Task: estimate the PBE result for Pb2MgS2Se (P3m1, #156).
Answer: calculated Eg (direct) 0.682 eV

Q: What does HSE06 give for antifluorite Mg2Si?
A: The calculated Eg (direct) is 2.587 eV.
As measured, it has a smallest direct gap of 2.17 eV.

Task: estimate the r2SCAN0 result for In3Al3N5P (P3m1) (+1.5% biaxial strain in the (0001) plane, other dimensions held).
Answer: calculated Eg (direct) 0.646 eV

Task: estimate the SCAN result for a two-dimensional crystal of SnGeHf2O6 (biaxially strained in plane by +0.5%).
Answer: calculated Eg (direct) 3.853 eV

Task: estimate the r2SCAN result for tetragonal PdS (external pressure of 12 GPa).
Answer: calculated Eg (direct) 0.363 eV
As measured, PdS (P42/m) at ambient pressure has a band gap of 1.6 eV.

Q: What does r2SCAN+rVV10 give for Al4Se3S (P3m1) (+0.8% biaxial strain in the (0001) plane)?
A: The calculated Eg (direct) is 2.584 eV.

Q: What does rev-vdW-DF2 give for GeBi4Te7 (P-3m1, #164) (external pressure of 4 GPa)?
A: The calculated Eg (direct) is 0.304 eV.
In experiments on GeBi4Te7 (layered, alternating Bi2Te3 quintuple and GeBi2Te4 septuple layers, PbBi4Te7 type, P-3m1) at ambient pressure, the band gap is 0.17 eV (single crystal, 23 K, ARPES).

Task: estimate the GW (G0W0@PBE) result for H2CdO2 (P-3m1) (-1.5% uniaxial strain along [0001]).
Answer: calculated Eg (direct) 3.771 eV

Task: estimate the PBE+D3(BJ) result for Sn2GeSiO8 (Pm, #6).
Answer: calculated Eg (direct) 1.511 eV

Q: What does TPSS give for Mg2ZnO3 (C2/m, #12)?
A: The calculated Eg (direct) is 3.259 eV.

Task: estimate the PBE0@PBE result for GaAl4P5 (Cm, #8).
Answer: calculated Eg (direct) 3.461 eV

Q: What does HSEsol give for tetragonal BaTiO3 (P4mm) (+2.4% uniaxial strain along [110])?
A: The calculated Eg (direct) is 3.375 eV.
In experiments on unstrained BaTiO3 (P4mm), the smallest direct gap is 3.05 eV (298 K, optical absorption).

Q: What does SCAN give for Zn4S3O (Cm, #8) ((010) in-plane biaxial strain of -1.2%)?
A: The calculated Eg (direct) is 1.207 eV.

Task: estimate the GW (G0W0@PBE) result for ScInN2 (P3m1) (+0.75% biaxial strain in the (0001) plane).
Answer: calculated Eg (direct) 2.117 eV

Task: estimate the HSE06@PBE result for AlN ([11-20] axis strained by +1.5%, remaining dimensions unchanged).
Answer: calculated Eg (direct) 5.352 eV
In the lab, unstrained AlN (2H, P63mc) shows a band gap of 6.2 eV (300 K).

Task: estimate the HSE06 result for LiSrN (P42/mmc, #131).
Answer: calculated Eg (direct) 1.708 eV

Task: estimate the GW (G0W0@PBE) result for NaI (Fm-3m) (at 1.5 GPa).
Answer: calculated Eg (direct) 5.752 eV
When NaI (rock salt, Fm-3m) at ambient pressure is measured, the band gap is 5.9 eV (mostly low-temperature values).

Task: estimate the GW (G0W0@PBEsol) result for Sr2PdO3 (Immm, #71).
Answer: calculated Eg (direct) 1.968 eV

Q: What does PBE give for orthorhombic Ba2SiO4 (Pnma, #62) (external pressure of 3 GPa)?
A: The calculated Eg (direct) is 5.081 eV.

Task: estimate the LDA result for a two-dimensional crystal of Bi2S3.
Answer: calculated Eg (direct) 1.387 eV

Q: What does r2SCAN give for Zr3TiO8 (Pm-3m, #221)?
A: The calculated Eg (direct) is 2.040 eV.

Q: What does WC give for tetragonal SrZrO3?
A: The calculated Eg (direct) is 3.658 eV.

Task: estimate the PBE0@PBE result for Ge3Si3N8 (Pm, #6) (-3% [001] uniaxial strain).
Answer: calculated Eg (direct) 5.740 eV

Task: estimate the GW (G0W0@PBE) result for zinc-blende SiGe (applied [110]–[001] shear of +1.12%).
Answer: calculated Eg (direct) 2.510 eV